Computed values

| compound | symmetry | theory | volume per atom [Å3/atom] | experiment |
|---|---|---|---|---|
| Au2TcCl6 | P-1 | r²SCAN+rVV10 | 23.9 | - |
| full-Heusler Co₂TiSi | - | r²SCAN+rVV10 | 11.6 | - |
| Cs2TlSrBr5 | Cmc21 | r²SCAN+rVV10 | 40.3 | - |
| AuTa₂S₆ | C2/m | rev-vdW-DF2 | 19.8 | - |
| Cs₂AgCuCl₅ | P4/mmm | r²SCAN+rVV10 | 28.7 | - |
| In(OH)₃ | Cc | PBEsol | 8.5 | - |
| Er2NiBi2 | R3m | r²SCAN | 25.4 | - |
| URh₃B₂ | P6/mmm | PBE | 13.2 | - |
| CeCoZn | Pnma | r²SCAN | 17.4 | - |
| SrAc₂HfO₆ | P2₁/c | r²SCAN | 16.1 | - |
| Cs₂MnPdCl₆ | I4/mmm | PBE+U | 30.1 | - |
| YN | Cmcm | PBE | 16.7 | YN (Fm-3m): volume 14.65 Å³/atom (diffraction) |
| LuNi₄In | F-43m | r²SCAN | 13.8 | - |
| CaRe₂Ru₂B₄ | P-4 | PBE | 12.7 | - |
| VOF | Fddd | PBE | 10.4 | - |
| Lu3TaN4 | Pm-3m | r²SCAN | 12.3 | - |